{"compound": "UAsTe", "space_group": "P4/nmm", "system": "under biaxial strain of +1.5% in the (001) plane", "expt.": "unstrained UAsTe (I4/mmm): saturation moment per atom 0.43 μB (magnetization)", "method": "r2SCAN", "net magnetization [μ_B/atom]": 0.85}
{"compound": "CoRhNi10", "space_group": "I4/mmm", "method": "PBEsol", "net magnetization [μ_B/atom]": 0.75}
{"compound": "Ni2AgCu5", "space_group": "C2/m", "system": "+3% uniaxial deformation along [001], cell otherwise fixed", "method": "HSE06", "net magnetization [μ_B/atom]": 0.19}
{"compound": "K2MnF4", "space_group": "Fmmm", "system": "fixed Rb2MnF4 cell", "method": "PBEsol", "net magnetization [μ_B/atom]": 0.00}
{"compound": "SrB2MnO6", "space_group": "R-3", "system": "spiral order, spins rotating in 120° steps", "method": "WC", "net magnetization [μ_B/atom]": 0.00}
{"compound": "Mn2Fe2CoNi3", "space_group": "Fmmm", "method": "PBEsol", "remark": "doubtful: the cells may differ in a second way, such as a distortion that only some of them made, so their differences needn't come from the stated change", "net magnetization [μ_B/atom]": 0.00}
{"compound": "YFeB", "space_group": "P4/nmm", "system": "+3% biaxial strain in the (001) plane, other dimensions held", "method": "PBEsol", "remark": "doubtful", "net magnetization [μ_B/atom]": 0.00}
{"compound": "Nb3CrC2N2", "space_group": "P3m1", "system": "spins ferromagnetic", "method": "r2SCAN", "net magnetization [μ_B/atom]": 0.25}
{"compound": "Fe2AlB2 MAB phase", "system": "FM configuration", "expt.": "Fe2AlB2 (orthorhombic Fe2AlB2 type, Cmmm): saturation moment per atom 0.5 μB (powder, SQUID magnetometry)", "method": "PBEsol", "net magnetization [μ_B/atom]": 0.47}
{"compound": "Sr2OsBiO6", "space_group": "R-3", "method": "HSE12s", "net magnetization [μ_B/atom]": 0.30}
{"compound": "RbIn2TiCl6", "space_group": "R3", "system": "under biaxial strain of +0.75% in the (0001) plane", "method": "HSE06", "net magnetization [μ_B/atom]": 0.10}
{"compound": "Mg2Sc3MnS8", "space_group": "R-3m", "method": "r2SCAN", "net magnetization [μ_B/atom]": 0.29}
{"compound": "Hf2VCr2N5", "space_group": "R3m", "method": "mBEEF", "net magnetization [μ_B/atom]": 0.59}
{"compound": "ordered Fe3Al0.5Ga0.5Si2", "space_group": "P6/mmm", "method": "HISS", "net magnetization [μ_B/atom]": 1.12}
{"compound": "Fe2Pt5Zn", "space_group": "I4/mmm", "system": "spin-polarized, FM", "method": "PBEsol+SOC", "net magnetization [μ_B/atom]": 0.83}
{"compound": "TiMnTe4", "space_group": "C2/m", "system": "pressure: 6 GPa", "method": "r²SCAN+rVV10", "net magnetization [μ_B/atom]": 0.56}
{"compound": "CaCrRh2", "space_group": "P4/mmm", "method": "WC", "net magnetization [μ_B/atom]": 0.55}
{"compound": "Li2MnSiSe4", "space_group": "I-42m", "method": "MS2", "net magnetization [μ_B/atom]": 0.62}
{"compound": "VSTe", "space_group": "P2/m", "method": "HSE06", "net magnetization [μ_B/atom]": 0.34}
{"compound": "Co2Pt2NiAl5", "space_group": "Amm2", "system": "+1.2% [010] uniaxial strain", "method": "PBEsol", "net magnetization [μ_B/atom]": 0.03}
{"compound": "FeB", "space_group": "Cmcm", "system": "+1.5% uniaxial strain along [010]", "expt.": "unstrained FeB (beta-FeB type, Pnma): saturation moment per atom 0.55 μB (4 K, magnetometry)", "method": "TPSS", "net magnetization [μ_B/atom]": 0.75}
{"compound": "α-MnSO4", "system": "shear strain of +3% between the [010] and [100] directions", "method": "PBEsol", "net magnetization [μ_B/atom]": 0.83}
{"compound": "Co2Cu7", "space_group": "P-31m", "method": "SCAN+rVV10", "net magnetization [μ_B/atom]": 0.37}
{"compound": "TaWMo2Co12", "space_group": "P-6m2", "system": "under biaxial strain of +1% in the (0001) plane", "method": "r2SCAN", "net magnetization [μ_B/atom]": 0.35}
{"compound": "V5Ru4Co", "space_group": "P4/mmm", "method": "r2SCAN", "net magnetization [μ_B/atom]": 0.54}
{"compound": "CrC2", "space_group": "P6/mmm", "method": "LDA (VWN)", "remark": "not the ground state", "net magnetization [μ_B/atom]": 0.00}
{"compound": "Na3Li3Zn2NiO6", "space_group": "P31m", "method": "HSE06", "net magnetization [μ_B/atom]": 0.13}
{"compound": "IrNi5", "space_group": "P-62m", "system": "+1.5% biaxial strain in the (0001) plane, other dimensions held", "method": "LDA", "net magnetization [μ_B/atom]": 0.60}
{"compound": "Mo2Ni3Au3", "space_group": "Pmmn", "system": "fixed Mo2Pd3Au3 cell", "method": "PBEsol", "net magnetization [μ_B/atom]": 0.17}
{"compound": "LuVNO", "space_group": "P4/mmm", "system": "under biaxial strain of +4.5% in the (001) plane", "method": "r2SCAN", "net magnetization [μ_B/atom]": 0.00}
{"compound": "LuCo5", "space_group": "P6/mmm", "method": "r2SCAN", "net magnetization [μ_B/atom]": 1.32}
{"compound": "Cr5Ir", "space_group": "P4/mmm", "system": "under biaxial strain of -1.5% in the (001) plane", "method": "OFR2", "remark": "doubtful", "net magnetization [μ_B/atom]": 0.27}